{"compound": "Cr2TeO6", "space_group": "P42/mnm", "system": "+0.75% biaxial strain in the (001) plane", "observed": "unstrained Cr2TeO6 (P42/mnm): a = 4.546, c = 9.014 Å (diffraction)", "method": "DFT-PBE", "remark": "not the ground state", "lattice parameter along the a axis [Å]": 4.630, "unit cell dimension c [Å]": 9.113, "theoretical density [g/cc]": 5.570, "mean distance to the closest neighbouring atom [Å]": 1.972, "min. Te–1NN distance [Å]": 1.966, "longest Te–neighbour distance in the first coordination sphere [Å]": 1.991}